As2 Co1 Rh1 in #26 | DFT-PBEsol | lowest optical phonon at the zone centre (negative if imaginary) 111.1 cm⁻¹
S2 Se1 Te1 Zn4 in #6 | Stillinger-Weber (force field) | lowest optical phonon at the zone centre (negative if imaginary) 80.76 cm⁻¹
Co4Ga3Ge in R-3m | DFT-PBEsol | lowest optical phonon at the zone centre (negative if imaginary) 102.8 cm⁻¹
MgSiO3 orthopyroxene | DFT-r2SCAN | lowest optical phonon at the zone centre (negative if imaginary) 83.73 cm⁻¹
Au2 Ge1 Se3 in #44 | PET-OMat-S (machine-learned potential) | lowest optical phonon at the zone centre (negative if imaginary) 22.31 cm⁻¹
Br6 Li2 Ru1 in #148 | rev-vdW-DF2 | lowest optical phonon at the zone centre (negative if imaginary) 59.25 cm⁻¹
Ag1 In1 Se3 Zn1 in #8 | SOGGA | lowest optical phonon at the zone centre (negative if imaginary) 30.23 cm⁻¹
Ag2 Cu2 Pt3 in #12 | DFT-PBEsol | lowest optical phonon at the zone centre (negative if imaginary) 80.12 cm⁻¹
C8H4N2Se2 in P21/c, at 1 GPa | MACE-MPA-0+D3(BJ) (machine-learned potential) | lowest optical phonon at the zone centre (negative if imaginary) 23.00 cm⁻¹
Cu3AsTe4 in Pmn21 | PET-MAD-S 1.6 (machine-learned potential) | lowest optical phonon at the zone centre (negative if imaginary) 39.46 cm⁻¹
Au5 Ni1 Sb1 in #123 | DFT-HSE06 | lowest optical phonon at the zone centre (negative if imaginary) 47.12 cm⁻¹
Sb4 Se3 in #166 | PET-OMAD-S+D3(BJ) (machine-learned potential) | lowest optical phonon at the zone centre (negative if imaginary) 40.42 cm⁻¹
Ca1 La2 O6 Pb1 in #148 | MACE-MPA-0 (machine-learned potential) | lowest optical phonon at the zone centre (negative if imaginary) 103.5 cm⁻¹
monoclinic MgWO4 | DFT-PBEsol | lowest optical phonon at the zone centre (negative if imaginary) 100.7 cm⁻¹ | mean electronic relative permittivity 4.429 | long-wavelength refractive index (mean over directions) 2.104; vs lab value: refractive index 2.0478 (at 633 nm, middle principal value, prism coupler)
Bi1 Ca2 Nb1 O6 in #146 | MACE-MPA-0 (machine-learned potential) | lowest optical phonon at the zone centre (negative if imaginary) 115.5 cm⁻¹
Mn2 P1 in #194 | DFT-PBEsol (remark: doubtful: it relaxed to a cell whose proportions differ from the given one's by over 8%) | lowest optical phonon at the zone centre (negative if imaginary) 119.7 cm⁻¹